Computed values

silver zinc tin sulfide (I-42m, #121) by r2SCAN+rVV10 (remark: without LO-TO splitting) => ω_max(Γ) 344 cm⁻¹
Sm3TaO7 (C2221) by r2SCAN+rVV10 => modulus of rigidity 83 GPa, Young's modulus (Y) 209 GPa
Zn2Sn2Sb3As (C2, #5), (001) face by r2SCAN+rVV10 (remark: may be polar) => specific surface energy 0.7 J m⁻²
zincblende zinc telluride by GGA-PBEsol => average volume per atom 28 Å³/atom; vs lab value: volume = 28.22 Å³/atom (diffraction)
chalcopyrite BeSnAs2 by HSE => electron Fermi-surface complexity factor calculated with the HSE06 hybrid functional 3.2, effective mass m* of electrons along the axis of smallest mass from the HSE06 hybrid functional 0.23 mₑ, largest principal electron effective mass (HSE06) 1.54 mₑ, minimum same-k energy spacing from the lowest conduction band to the next near the conduction band minimum in HSE06 0.12 eV, assured N_v*K* for electrons (HSE06) 3.2, assured m*_DOS,e (HSE06) 0.69 mₑ
hafnium pentatelluride (Cmcm, #63), wavelength: 633, thickness: 10 by r²SCAN => reflectance at 633 nm 47 %, localized surface plasmon resonance quality factor −ε_1/ε_2 at 633 nm 0.03, lightness L* 70, a* 4, b* value 11, C*_ab 11
Zn2Al3CrO8 (R-3m, #166) by r2SCAN+U (remark: without scattering by spins) => r2SCAN+U phonon thermal conductivity in the a direction at 300 K from Boltzmann transport theory 30.24 W/mK, b-axis κ_L at 300 K from the phonon BTE with r2SCAN+U 30.24 W/mK, c-axis lattice thermal conductivity at 300 K from the Boltzmann transport equation with r2SCAN+U 34.70 W/mK, phonon thermal conductivity κ_ph in the direction where it is highest, from the Boltzmann equation with r2SCAN+U at 300 K 34.70 W/mK, average lattice thermal conductivity of the isotopically pure crystal at 300 K (BTE, r2SCAN+U) 32.78 W/mK
BiGa2Se4 (P4/nnc) by Boltzmann equation in r2SCAN+rVV10 => fractional contribution of intermode tunnelling to κ_ph at T = 300 K from the phonon Boltzmann equation in r2SCAN 4.49 %, ratio of maximum to minimum directional lattice thermal conductivity at 300 K from the Boltzmann transport equation with the r2SCAN functional 2.12, minimum over directions of the lattice thermal conductivity κ_l at 300 K from r2SCAN Boltzmann transport 2.22 W/mK, mean phonon Γ/ω at 300 K (r2SCAN BTE) 1.29 %, mean κ_lat at T = 300 K obtained by solving the phonon Boltzmann equation with r2SCAN force constants 3.05 W/mK, direction-averaged lattice thermal conductivity κ_L for 20 nm grains at 300 K from dispersion-corrected r2SCAN 1.1 W/mK